r2SCAN gives tetragonal BaAg2Se2 (space group I4/mmm, #139) (remark: without LO-TO splitting) a highest Γ-point phonon frequency of 165 1/cm.
PBEsol predicts that hexagonal RbLaO2 (space group P63/mmc, #194) (remark: without LO-TO splitting) has a highest Γ-point phonon frequency of 428 1/cm.
PBEsol predicts that cubic Al3InAs4 (space group P-43m, #215) (P = 1.5 GPa) (remark: without LO-TO splitting) has a highest Γ-point phonon frequency of 368 1/cm.
HISS+SOC predicts that alpha-GeTe (space group R3m) (+1.5% shear strain between [0001] and [1-100]) (remark: doubtful: the differences between the cells may be largely numerical noise or rounding; without LO-TO splitting) has a highest Γ-point phonon frequency of 172 1/cm. Experimentally, unstrained GeTe (rhombohedral ferroelectric, R3m) has a highest zone-centre phonon of 127 cm⁻¹ (Raman scattering).